Computed values

| Crystal | Symmetry | Case | Functional | Atomic volume [Å³/atom] | observed |
|---|---|---|---|---|---|
| MgBe2N2 | P-3m1 | - | PBEsol | 7.6 | volume = 7.70 Å³/atom (diffraction) |
| Co2Ni intermetallic | Pnma, orthorhombic | - | PBEsol | 10.4 | - |
| W2Te3 (tungsten telluride) | C2/m, monoclinic | - | r2SCAN+rVV10 | 26.0 | - |
| Y8C12N2(N2)7(CN2)12 | P3, trigonal | - | r2SCAN+rVV10 | 15.4 | - |
| SnS3 (tin sulfide) | P-421m, tetragonal | - | r2SCAN+rVV10 | 21.1 | - |
| (NH4)3NaLiAl7TiF30 | P1, triclinic | - | HSE06 | 10.6 | - |
| Mo5O14F2 | Cm, monoclinic | - | r2SCAN+rVV10 | 12.3 | - |
| C12N | R-3, rhombohedral | - | r2SCAN+rVV10 | 8.6 | - |
| Cu3InAlBi3 intermetallic | P-1, triclinic | no spin | r2SCAN+rVV10 | 22.1 | - |
| MgZnGe2As4 | I-4 | - | r2SCAN+rVV10 | 23.4 | - |
| Cu2HgBeO5 | P2 | - | r2SCAN+rVV10 | 10.7 | - |
| TaMnSi2 | Pnma | - | r²SCAN | 13.2 | - |